First-principles data

Compound & Space group & System & experimental value & Functional & Remark & Result \\
\hline
NaAlP2Se6 & - & As substituting for P in a sheet, 25% As & - & PBEsol & - & calculated max. energy gap near EF 1.897 eV; calculated HOMO-LUMO gap 1.897 eV \\
K2FeC4O4 & No. 70 & Ru-on-Fe substitution, substitution level 1/4 & - & DD-PBE0 & - & calculated max. energy gap near EF 5.567 eV; calculated HOMO-LUMO gap 5.567 eV \\
Cd4Zn4Se7Te & P3m1 & - & - & HSE06 & - & calculated max. energy gap near EF 0.715 eV; calculated HOMO-LUMO gap 0.715 eV \\
CaPb4S5 & I4/m & neutral Pb vacancy, 30-atom cell & - & LDA & - & calculated max. energy gap near EF 1.039 eV; calculated HOMO-LUMO gap 0.000 eV \\
orthorhombic beryllium silicon nitride & - & Pd-on-Be substitution, substitution level 1/8 & - & PBEsol0 & - & calculated max. energy gap near EF 2.950 eV; calculated HOMO-LUMO gap 2.351 eV; total spin magnetic moment of the cell 2 μ_B; maximum spin magnetic moment on a single atom 1.025 μ_B \\
In2PAs & No. 25 & neutral vacant P site (site 2 of 3), calculated in a cell of 32 atoms & - & HSE06 & - & calculated max. energy gap near EF 0.408 eV; calculated HOMO-LUMO gap 0.000 eV \\
MgS (magnesium monosulfide) & No. 186 & Se-on-S substitution (site 2 of 3), substitution level 1/24 & - & HSE06@PBE & - & calculated max. energy gap near EF 4.316 eV; calculated HOMO-LUMO gap 4.316 eV \\
Ga4PAsSb2 & No. 82 & - & - & evGW@r²SCAN & - & calculated max. energy gap near EF 1.402 eV; calculated HOMO-LUMO gap 1.402 eV \\
Bi2TeO5 & No. 39 & - & band gap 3.21 eV & HSE06+D3(BJ) & - & calculated max. energy gap near EF 3.155 eV; calculated HOMO-LUMO gap 3.155 eV \\
Ga6AlAs4Sb3 & No. 1 & neutral Ga-on-As antisite defect (site 3 of 4), calculated in a cell of 28 atoms & - & HSE06 & - & calculated max. energy gap near EF 0.736 eV; calculated HOMO-LUMO gap 0.000 eV \\
Sn2Sb2Se5 & No. 164 & Si-on-Sb substitution, substitution level 1/8 & - & HSE06 & - & calculated max. energy gap near EF 0.241 eV; calculated HOMO-LUMO gap 0.000 eV \\
Cu2CdGeS2Se2 & No. 5 & Zn-on-Cu substitution, substitution level 1/8 & - & HSE06 & doubtful & calculated max. energy gap near EF 1.032 eV \\